DFT results

crystal & space group & system & functional & remark & result & observed \\
\hline
aluminum oxide chloride & - & neutral oxygen vacancy defect (Vac_O) in a sheet, periodic cell with 24 atoms & DFT-PBEsol & - & calculated largest gap near E_F 3.653 eV; calculated energy separation between the highest filled and lowest empty states 3.653 eV & - \\
tetragonal AuCu2GaTe4 & I-42m & silicon incorporated on the gallium sublattice (Si_Ga), 1 out of 4 & DFT (LDA) & doubtful: it includes the strain energy of another functional's geometry & ΔE_sub 0.57 eV & - \\
orthorhombic MnAl2Ge & Cmcm & - & r²SCAN-L & - & magnetization M 0.18 μB/atom & - \\
Rb4KF5 & I4/m & - & SevenNet-0 (machine-learned potential) & - & ΔE_f -2.66 eV/atom & - \\
KSO4 & P-1 & neutral O interstitial, 24-atom cell, from the pure elements & LAK & doubtful: it includes the strain energy of another functional's geometry & E_f 0.86 eV & - \\
CaZn2Al2 & I4/mmm & - & MS-PBEl & - & density of electronic states g(E) within roughly 0.2 eV on either side of the Fermi level 0.337 states/eV per atom & - \\
monoclinic Ni2AuCu8 & C2/m & - & MACE-MPA-0 (machine-learned potential) & - & average volume per atom 12.4 Å^3/atom & - \\
tetragonal YTaCo4B4 & P4/mmm & neutral yttrium on the cobalt site (Y_Co), 40-atom supercell, referenced to the pure elements & MACE-MPA-0 (machine-learned potential) & - & E_f 4.92 eV & - \\
Co3Ni2Ag3 & Cmmm & - & N12 & - & density of electronic states g(E) within roughly 0.4 eV on either side of the Fermi level 1.336 states/eV per atom; spin polarization around the Fermi energy -76.80 %; maximum spin magnetic moment on a single atom 1.715 Bohr magnetons & - \\
cubic Mn4Ir7Ge6 & Im-3m & silver incorporated on the iridium sublattice (Ag_Ir) (6-fold site), 1 out of 14 & hybrid DFT (HSE06) & not the ground state; doubtful: it includes the strain energy of another functional's geometry & ΔE_sub 2.66 eV & - \\
cubic ordered TiMnCoSn0.25Ge0.75 & P-43m & - & r²SCAN+rVV10 & - & hole conductivity effective mass (directional harmonic mean) 0.413 mₑ; mixing energy relative to TiMnCoGe and TiMnCoSn in the F-43m structure 16.42 meV atom⁻¹ & - \\
NaLiTe & Pnma & (001) surface, 8.3 Å film & MACE-MPA-0 (machine-learned potential) & - & surface energy γ 0.35 J m-2 & - \\
orthorhombic Hf3TiIn & Cmcm & (001) facet, slab thickness = 6.5 Å & DFT-PBEsol & - & density of electronic states g(E) within roughly 0.2 eV on either side of the Fermi level 1.156 states/eV per atom & - \\
orthorhombic lithium triniobate & Cmcm & lead incorporated on the lithium sublattice (Pb_Li), 1 out of 4 & DFT (r2SCAN) & - & calculated largest gap near E_F 2.809 eV; calculated energy separation between the highest filled and lowest empty states 0.000 eV & undoped LiNb3O8 (P21/c): band gap = 3.71 eV (powder, diffuse reflectance) \\
trigonal PdAgSn2 & P-3m1 & (10-10) facet, slab thickness = 10.8 Å & DFT (r2SCAN) & - & work function φ 4.31 eV & - \\
tetragonal BaMgAu2Ga & I-4m2 & - & DFT-PBEsol & - & ΔE_f -0.60 eV/atom & - \\